Simulation summary

Compound; Symmetry; System; Functional; Remark; Result; experiment
β-Si3N4; P63/m; +1.5% biaxial strain in the (11-20) plane; GFN1-xTB (tight binding); -; mean electron mass 1.34 electron masses; Si3N4 (amorphous): electron mass = 0.5 m_e (film, approximate value)
Ga4TeSe2S; P3m1, trigonal; -; SevenNet-l3i5+D3(BJ) (machine-learned potential); -; "shear modulus (Hill average) 11.00 GPa; Young's modulus (Hill average) 28.60 GPa; elastic constant C11 61.32 GPa; elastic constant C12 25.44 GPa; elastic constant C13 8.49 GPa; elastic constant C33 28.88 GPa"; -
CaCd2Sb2; P-3m1, trigonal; -; DFT (PBEsol); -; "lattice constant a 4.639 Å; lattice constant c 7.489 Å; density 6.048 g/cm³; mean distance to the nearest neighbour 2.931 Å"; a = 4.649, c = 7.597 Å (diffraction)
BaCdMoWO8; I-4, tetragonal; -; BLYP; -; theoretical smallest direct gap 2.393 eV; -
ordered Sn0.2Si0.8; R3m, rhombohedral; lattice parameters set to GeSi4 values; DFT (PBEsol); -; lowest optical phonon at the zone centre (negative if imaginary) 37.48 cm⁻¹; -
WReS3Te; P21/m, monoclinic; -; r2SCAN meta-GGA; -; density of states within about 0.4 eV of the Fermi level 0.359 states/eV per atom; -
KLaZr2O6; Fm-3m, cubic; -; r2SCAN meta-GGA; -; energy of formation -3.38 eV per atom; -
Ba3RuFeO6; R-3c; -; r2SCAN meta-GGA; -; largest spin moment on one atom 3.830 μB; -
hcp Li; P63/mmc; +1.8% shear strain between [11-20] and [1-100]; DFT (PBE); -; "density of states within about 0.2 eV of the Fermi level 0.488 states/eV per atom; mean Fermi velocity 7.614 10⁵ m/s; energy relative to the unstrained cell 0.161 meV/atom; shear stress 0.124 GPa"; -
SnWO5; Pmc21; +3% biaxial strain in the (100) plane; PET-OMat-S (machine-learned potential); -; volume 18.8 Å³ per atom; -
AlGaPAs; Pmc21, orthorhombic; [001]–[010] shear strain: +3.6%; HSE06@PBE; -; theoretical band gap 1.76 eV; -
zhangpeishanite (BaFCl); -; -; AM05; -; lowest optical phonon at the zone centre (negative if imaginary) 81.50 cm⁻¹; -
MgCdHf2O6; R3, rhombohedral; -; SevenNet-l3i5+D3(BJ) (machine-learned potential); -; energy of formation -2.91 eV per atom; -
Fe2Co3Ni3; Fmmm, orthorhombic; under uniaxial strain of -4.5% in the [010] direction; PET-OMat-S (machine-learned potential); -; volume 10.9 Å³ per atom; -
Cu2SnS3; Cm, monoclinic; chemically ordered, Cm; LAK; -; theoretical band gap 0.00 eV; -
Li2Al2SiGe3O12; P1, triclinic; -; DFT (PBE); -; hole mass (harmonic mean over directions) 2.401 m_e; -
MgZnSnO4; Imma, orthorhombic; under biaxial strain of +2% in the (001) plane; DFT (PBEsol); -; "energy relative to the unstrained cell 4.689 meV/atom; mean in-plane stress, positive in tension 3.253 GPa"; -
Sb2SeTe2; -; two-dimensional structure; SevenNet-l3i5 (machine-learned potential); without LO-TO splitting; top optical phonon 174 cm⁻¹; -
PdIn; Pm-3m; at 10 GPa; rSCAN; -; "density of states within about 0.2 eV of the Fermi level 0.293 states/eV per atom; mean Fermi velocity 12.06 10⁵ m/s"; -
SrAl2ZrO6; P4/mmm; -; r2SCAN+D3(BJ); -; theoretical smallest direct gap 2.757 eV; -
PbCd6HgSe8; Pm, monoclinic; -; DFT (PBEsol); doubtful: the gap is so narrow that the bands may be inverted; mean electron mass 0.14 electron masses; -
K2CoNiF6; P4/mmm, tetragonal; -; MACE-MPA-0 (machine-learned potential); without LO-TO splitting; top optical phonon 376 cm⁻¹; -
RuBiFe2O6; R3, rhombohedral; -; PET-OMat-S (machine-learned potential); not the ground state; elastic constant C44 34.60 GPa; -
BaPt2; Fd-3m, cubic; -; r2SCAN meta-GGA; -; volume 21.6 Å³ per atom; -